Calculated properties

| Formula | Space group | Method | Volume [Å³/atom] | observed |
|---|---|---|---|---|
| OZn | F-43m | PET-MAD-S 1.6 (machine-learned potential) | 12 | OZn (P63mc): volume 11.90 Å³/atom (298 K, diffraction) |
| AsCa₂ | I4/mmm | r2SCAN+D4 | 27 | - |